formula; space group; system; measured; functional; remark; result
monoclinic Sn3SSeTe; C2, #5; C2-type order, 71% pairs of dissimilar atoms; -; PBEsol; doubtful: it relaxed to a cell whose proportions differ from the given one's by over 8%; energy relative to the ordered Imm2 structure -2.003 meV atom⁻¹
trigonal CoMn; P3m1, #156; +2.4% (10-10) biaxial strain, out-of-plane dimension fixed; -; PBEsol; -; "⟨dNN⟩ 2.434 Å; shortest Mn–neighbor distance in the first coordination shell 2.409 Å; longest center-to-vertex distance in the Mn coordination polyhedron 2.517 Å"
tetragonal PdGa6; P4/mmm, #123; -; -; PBEsol; -; mean density of states in a window of roughly ±0.2 eV centred on EF 0.334 states/eV per atom
trigonal Ga6Se5S; P3m1, #156; -; -; PET-OMAD-S+D3(BJ) (machine-learned potential); -; mean atomic volume 22.4 Å³ per atom
tetragonal In2BiP; P-4m2, #115; -; -; SevenNet-0+D3(BJ) (machine-learned potential); doubtful: it relaxed to a cell whose proportions differ from the given one's by over 8%; B0 41 GPa
orthorhombic ScHfAu4Si2; Amm2, #38; -; -; HSE12s+SOC; -; calculated band gap 0.00 eV
paramelaconite (Cu4O3); -; -1.5% axial strain in the [100] direction; Cu4O3 (I41/amd): optical gap 1.37 eV (the onset of strong absorption, above a weaker tail, at room temperature, by optical absorption, on a film); HSE06; doubtful; calculated band gap 1.85 eV
Ag6Cu; R-3; -; -; HSE06; -; "mean density of states in a window of roughly ±0.2 eV centred on EF 0.239 states/eV per atom; G_VRH 19.34 GPa; isotropic Young's modulus in the Voigt–Reuss–Hill (VRH) scheme 54.19 GPa; elastic tensor component C11 133.8 GPa; elastic tensor component C12 76.51 GPa; elastic tensor component C13 63.30 GPa"
rhombohedral Ta3Nb4C2N5; R3m, #160; pressure: 12 GPa; -; r2SCAN; -; mean atomic volume 10.5 Å³ per atom
Sc4Pd2AgIn; R-3m; +0.5% biaxial strain in the (11-20) plane; -; r2SCAN; -; mean atomic volume 19.6 Å³ per atom
C6H9FO4; P212121; at 6 GPa; -; r²SCAN+D4; -; calculated band gap 4.52 eV
trigonal MnRe2O8; P-3m1, #164; +1.5% equibiaxial strain in (0001); -; r²SCAN+rVV10; "not the ground state; doubtful"; mean atomic volume 15.5 Å³ per atom
rhombohedral Hf3Cr2C2N3; R3m, #160; at the lattice parameters of Ti3Cr2C2N3; -; PBEsol+DMFT; -; "max. long-lived d moment (PM state) 1.396 μB; largest equal-time local magnetic moment of any d shell 2.221 μB; mass enhancement factor 2.826"
C8H18N2O4; C2/m; at 6 GPa; C8H18N2O4 (C2/m) at ambient pressure: volume 8.38 Å³/atom (298 K, diffraction); rVV10; -; mean atomic volume 6.6 Å³ per atom
cubic NbCoCu4; F-43m, #216; -; -; r2SCAN; doubtful: a missing or small moment may come from starting with too little spin, or none; mean atomic volume 12.3 Å³ per atom
cubic HfFe4Zr; F-43m, #216; -2% axial strain in the [001] direction; -; LDA; -; magnetic moment per atom 0.61 μB per atom
cubic Mn6PtAl; Pm-3, #200; -; -; BLYP; -; magnetic moment per atom 2.28 μB per atom
monoclinic Pb10SSeTe8; C2/m, #12; -; -; SOGGA11; -; calculated min. direct gap 0.252 eV
C18H15NO2; P21; -; volume 9.53 Å³/atom (193 K, diffraction); rVV10; doubtful: the cell isn't fully relaxed; mean atomic volume 9.2 Å³ per atom
tetragonal CoRh4Ni2Cu; P4mm, #99; at the lattice parameters of CoPt4Ni2Cu; -; PBEsol; -; "polycrystalline transverse sound velocity 2.838 km s⁻¹; Debye temperature derived from elastic moduli 401.1 K"
TaMnCoAl; F-43m; -; -; HSE06; -; calculated min. direct gap 1.575 eV
monoclinic LuSc5SiSe3S2; Cm, #8; -; -; PBEsol; -; mean atomic volume 19.2 Å³ per atom
orthorhombic CaZnO2; Pmmn, #59; -1.2% equibiaxial strain in (001); -; PBEsol; -; "length of lattice vector a 3.135 Å; b-axis length 4.594 Å; c lattice constant 6.334 Å; ρ 5.005 g/cm^3; ⟨dNN⟩ 2.161 Å; shortest Zn–neighbor distance in the first coordination shell 2.090 Å"
cubic RbBaHgBi; F-43m, #216; -; -; optB88-vdW; -; hole conductivity effective mass (directional harmonic mean) 0.422 m0
CrB-type YSi; -; -; -; HSE06; -; "polycrystalline transverse sound velocity 4.006 km s⁻¹; Debye temperature derived from elastic moduli 472.9 K"
CrTi2HfC2N2; Cm; Cm order with 58% unlike pairs; -; PBEsol; -; magnetic moment per atom 0.27 μB per atom
monoclinic SnZnSSe; P2/m, #10; -; -; MACE-MPA-0 (machine-learned potential); -; ΔHf -0.40 eV/atom
orthorhombic Eu2SnSeTe2; Imm2, #44; -; -; PBEsol; -; "ρ 6.826 g/cm^3; ⟨dNN⟩ 3.077 Å"
tetragonal FePt3; I4/mmm, #139; -0.75% equibiaxial strain in (001); unstrained FePt3 (Pm-3m): volume 14.42 Å³/atom (diffraction); HSE06; doubtful; mean atomic volume 14.7 Å³ per atom
Ti5MoRh4; P4/mmm; -; -; SCAN; doubtful: it includes the strain energy of another functional's geometry; ΔHf -0.77 eV/atom
In2Ga3P5; Cm; +1.2% uniaxial strain along [010]; -; PBEsol; -; me* 0.08 m0
hexagonal Mn2Ge; P6_3/mmc, #194; nonmagnetic calculation; -; HSE06; -; mean density of states in a window of roughly ±0.4 eV centred on EF 1.244 states/eV per atom